First-principles data

[optB88-vdW] SnSi2O6 (space group C2, No. 5), (001) in-plane biaxial strain of -0.75%: theoretical band gap = 3.32 eV
[RPBE] HfSnS2Te2, 2D form, uniaxially strained in-plane by +3%, normal to a shortest lattice vector: theoretical band gap = 0.00 eV
[revPBE] rutile TiO2 (space group P42/mnm), +1% biaxial strain in the (001) plane, other dimensions held: theoretical band gap = 1.88 eV [experiment: unstrained TiO2 (rutile, P42/mnm): band gap 3.0 eV]
[HSE06@PBE] ordered Sn0.5Si0.5O2 (space group I41md, No. 109), at the lattice parameters of SnGeO4: theoretical band gap = 2.93 eV
[HSEsol] ordered Sn0.5Ge0.5Se0.25S0.25Te0.5 (space group Pm, No. 6), (001) in-plane biaxial strain of -3% (remark: doubtful: the step to a band edge, which was taken from another method's bands, may not hold here): theoretical band gap = 0.30 eV
[PBE0] mercuric sulfide (HgS) (space group P3221, No. 154): theoretical band gap = 3.51 eV [experiment: band gap 2.1 eV (red HgS)]
[HSE] Si4Ge3Sn (space group Pm), +2% biaxial strain in the (001) plane (remark: doubtful: the step to a band edge, which was taken from another method's bands, may not hold here): theoretical band gap = 0.57 eV
[PBE+U] calcium cadmium oxide CaCdO2 (space group P4/mmm, No. 123): theoretical band gap = 0.00 eV [experiment: Cd0.5Ca0.5O (alloy, Fm-3m): optical gap 2.83 eV]
[r2SCAN+rVV10] SnC3 (space group Pmm2): theoretical band gap = 0.00 eV
[GGA-PBE] WMoCuAl5 (space group P4/mmm), +1.5% biaxial strain in the (110) plane: theoretical band gap = 0.00 eV
[GGA-PBEsol] Bi2InSbTe6, sheet: theoretical band gap = 0.56 eV
[r²SCAN] HfTi3Si4 (space group P21/m), -1.5% uniaxial strain along [100]: theoretical band gap = 0.00 eV